Calculated properties

Ti2HfO5 (Cm), -1.2% biaxial strain in the (001) plane by r²SCAN → calculated band gap 0.00 eV
CrBr3 (R-3), -1.5% biaxial strain in the (0001) plane by r2SCAN+rVV10 → calculated band gap 1.95 eV; vs experiment: unstrained CrBr3 (R-3): optical gap = 1.68 eV (4.2 K, optical absorption)
CsPbFBr2 (P4/mmm), -2.25% uniaxial strain along [110] by PBE0@PBE → calculated band gap 2.92 eV
Fe₃Mn (R3̄m, #166) by DFT-LDA → calculated band gap 0.00 eV
Mg6ZnO7 (R-3m), +2.4% biaxial strain in the (0001) plane by LAK → calculated band gap 4.09 eV
zinc metagermanate ilmenite, at 3 GPa by HSE06@PBE → calculated band gap 4.42 eV
InGa3P4 (P-4m2), on the lattice of InGa3As4 by PBEsol0 → calculated band gap 1.96 eV
phenacite-type germanium nitride, +0.5% biaxial strain in the (0001) plane by PBE0@PBE → calculated band gap 4.06 eV
ordered In₀.₂₅Ga₀.₅Al₀.₂₅P (Amm2, #38) by GW (G0W0@PBE) → calculated band gap 1.82 eV
9R-zinc sulfide by GGA-PBE → calculated band gap 2.25 eV; vs experiment: ZnS (sphalerite, F-43m): band gap = 3.6 eV
ordered In₁.₅Al₀.₅TlSb₃ (C222, #21) by HSEsol → calculated band gap 0.00 eV
ordered LiTa₀.₅Nb₀.₅O₃ (R3, #146) by GGA-PBE → calculated band gap 4.17 eV
Fe₂CoPt₂Ru₃ (Pmm2, #25), on the lattice of Fe2CoPt2Ni3 by GGA-PBE → calculated band gap 0.00 eV
In5ScN6 (P31m) by DFT-LDA → calculated band gap 0.78 eV
BaCaTiNbO₆ (P4mm, #99), at 15 GPa by LAK → calculated band gap 0.00 eV
NaSbF6 (Fm-3m) by GGA-PBE → calculated band gap 4.99 eV
TiSiO₄ (titanium orthosilicate) (Cmmm, #65), +1.5% biaxial strain in the (001) plane, other dimensions held by HSEsol → calculated band gap 2.59 eV
PbSi2N4 (P21/m) by HSE06@PBE → calculated band gap 2.22 eV
Sc₂PCl₂I, free-standing 2D crystal, +1.5% biaxial strain in its plane by GLLB-SC → calculated band gap 2.19 eV
VSi₅C₆ (P4̄m2, #115), at 7.5 GPa by GFN1-xTB (tight binding) → calculated band gap 0.00 eV
PbGa₂O₄ (Cc, #9), -1.5% biaxial strain in the (001) plane by GGA-PBEsol → calculated band gap 3.40 eV
B20 cobalt monosilicide, +2% uniaxial strain along [001] by TASK → calculated band gap 0.00 eV
Ga2B3N3Sb2 (Cm) by GGA-PBE → calculated band gap 0.00 eV
H₂MnFeO₄ (Pmc2₁, #26), -1% uniaxial strain along [010] by GGA-PBEsol → calculated band gap 0.00 eV
Cu₃TeS₃Cl (R3m, #160), +0.8% biaxial strain in the (0001) plane by LDA+SOC → calculated band gap 0.54 eV
CaPbCrNbO₆ (F4̄3m, #216) by r²SCAN → calculated band gap 1.57 eV
gamma-CuI (F-43m) by HSE → calculated band gap 2.66 eV; vs experiment: band gap = 3.1 eV (zincblende)
LiFeN (P6₃mc, #186) by GW (G0W0@PBE) (remark: doubtful: the k-points may have missed a band edge, or a crossing of bands) → calculated band gap 0.48 eV
ZnCdGaSc₃O₈ (R3m, #160), on the lattice of ZnCdGaAl3O8 by AM05 → calculated band gap 3.60 eV
InGaS₃ (C2/m, #12), -0.5% biaxial strain in the (001) plane by GLLB-SC → calculated band gap 2.05 eV; vs experiment: unstrained InGaS3 (P61): band gap = 2.73 eV (imaging spectroscopic ellipsometry)
LaYO₃ (lanthanum yttrium oxide) (P3m1, #156), -2.25% uniaxial strain along [1-100], other dimensions held by GGA-PBE (remark: doubtful: the k-points may have missed a band edge, or a crossing of bands) → calculated band gap 4.11 eV
ordered W₀.₅Mo₀.₅Si₂ (C2/m, #12), +1% uniaxial strain along [100] by RPBE → calculated band gap 0.00 eV